vdW-DF3-opt2 run on EuCd2P2 (P-3m1) finished: spin moment at the Eu site = 6.74 Bohr magnetons
r2SCAN+rVV10 run on matlockite-type barium fluoride chloride finished: isotropic modulus of rigidity = 22.0 GPa, orientation-averaged Young's modulus = 57.6 GPa, ν_iso = 0.308, elastic stiffness c11 = 81.3 GPa, elastic stiffness c12 = 28.7 GPa, elastic stiffness c13 = 40.1 GPa; vs expt.: C11 = 71.9 GPa (sound velocities), C12 = 28.2 GPa (sound velocities), C13 = 31.9 GPa (sound velocities)
hybrid DFT (HSE06) run on thulium sesquisulfide (Ia-3) finished: ΔEf = -2.31 eV per atom
r2SCAN-L run on α-ditantalum carbide finished: average volume per atom = 13.9 Å^3/atom; vs expt.: volume = 13.77 Å³/atom (293 K, diffraction)